Computed values

| Crystal | Symmetry | Functional | E_form [eV per atom] | measured |
|---|---|---|---|---|
| tetragonal FeTe | P4/nmm | B3LYP | -0.34 | - |
| cesium mercury tin selenide (Cs2HgSn3Se8) | P212121 | r2SCAN, corrected for spin-orbit coupling | -0.73 | - |
| P-phase NaNbO3 | Pbcm | optB86b-vdW | -2.67 | formation enthalpy = -1315.9 kJ/mol (298 K) |
| Mg3Sb2 | P-3m1 | r2SCAN+rVV10 | -0.49 | formation enthalpy = -68.1 kcal/mol |
| potassium antimonide (KSb) | P21/c | BEEF-vdW | -0.47 | formation enthalpy = -83 kJ/mol (298 K, thermochemical tables) |
| Cs2ZnGe3Se8 | P212121 | DFT-PBE | -0.66 | - |
| CdCr2Se4 spinel | - | DFT-PBEsol | -0.50 | - |
| CsBiGeS4 | P21/c | optB86b-vdW | -0.73 | - |
| Tl2BiP2S7 | C2/c | DFT-r2SCAN | -0.47 | - |
| cubic BaF2 | - | DFT-PBE | -3.90 | formation enthalpy = -1207.1 kJ/mol (298 K) |
| cubic SrCl2 | - | SCAN | -2.85 | formation enthalpy = -828.9 kJ/mol (cubic, 298 K) |
| Cr2SiO4 | Fddd | BEEF-vdW | -2.03 | - |